DFT results

ZrPdSn (Pnma), (001) surface, 11.8 Å film by HSE12s -> computed energy band gap 0.00 eV
Au2PRbSe4 (010) (I222, No. 23), d_slab = 16.0 Å by HSE06 -> computed energy band gap 2.49 eV
Rh2ZnGe (Fm-3m), (110) surface, 4.2 Å film by optB88-vdW -> computed energy band gap 0.00 eV
Janus SSeSn (P3m1, No. 156), two-dimensional structure, N = 3 layers by HSE06@PBE -> computed energy band gap 1.28 eV [expt.: SSeSn (alloy, P-3m1): band gap 1.59 eV (nanostructure, diffuse reflectance)]
Ag3Cu3Pt2 (C2/m, No. 12) by PBEsol -> computed energy band gap 0.00 eV
FGaS (Pnnm, No. 58), two-dimensional structure, N = 2 layers by HSE06+D3 -> computed energy band gap 4.95 eV
TiRhCu2 (I4/mmm), (100) surface, 5.3 Å film by r2SCAN -> computed energy band gap 0.00 eV
YScAu2Ga2, (11-20) film, about 9 Å thick, with Cu for the outermost Au by HSE06 -> computed energy band gap 0.00 eV
Ga4LaRhSi2 (P4/mmm, No. 123) by PBEsol -> computed energy band gap 0.00 eV
CuGaPt4 (100) (C2/m, No. 12), d_slab = 11.0 Å by HSE06 -> computed energy band gap 0.00 eV
In2BiSb (P-4m2) by B1WC -> computed energy band gap 0.00 eV
Bi3O7Si (C222_1, No. 20) by PBEsol -> computed energy band gap 0.00 eV
Ca3CuN2S (P4/mmm, No. 123) by r2SCAN -> computed energy band gap 0.00 eV
K4Sb2Zn (10-10) (R-3m, No. 166), d_slab = 6.9 Å by HISS+SOC -> computed energy band gap 0.00 eV
Y6SbTe3S2 (C2/m) by r²SCAN+rVV10 -> computed energy band gap 0.00 eV
Ca2MgSe3 (100) (Immm, No. 71), d_slab = 4.0 Å by HISS -> computed energy band gap 3.41 eV
GeZr2, film, in (100) orientation,, approximately 10 Å thick by HISS -> computed energy band gap 0.00 eV
AsCdPSn (I2_12_12_1, No. 24) by HSE06 -> computed energy band gap 0.71 eV
Ca6AgGa5 (Cmmm) by HSE06 -> computed energy band gap 0.00 eV
YWN3 (Pmc21), (010) surface, 5.9 Å film by r2SCAN -> computed energy band gap 1.76 eV
Ta3TiC4, (11-20) film, about 8 Å thick ({110} on the underlying cubic axes), with Nb for the outermost Ta by PBEsol -> computed energy band gap 0.00 eV
CCrNNb (11-20) (R3m, No. 160), d_slab = 7.6 Å by HSE06 -> computed energy band gap 0.00 eV
WN2 (tungsten dinitride) (P6_422, No. 181), (10-11) slab, d_slab = 11.9 Å by HSE06 -> computed energy band gap 0.55 eV
AsLiMg (F-43m, No. 216) by HSE06 -> computed energy band gap 1.96 eV